Simulation summary

Measurements on CsEuBr3 (Pnma) find an optical gap of 2.9 eV (powder, diffuse reflectance). With r2SCAN meta-GGA, we obtain for orthorhombic perovskite CsEuBr3 (Pnma) a calculated lowest direct bandgap of 1.41 eV. With HSE06 hybrid DFT, we obtain for LiBaAlSb2 (P3m1) a calculated lowest direct bandgap of 0.26 eV.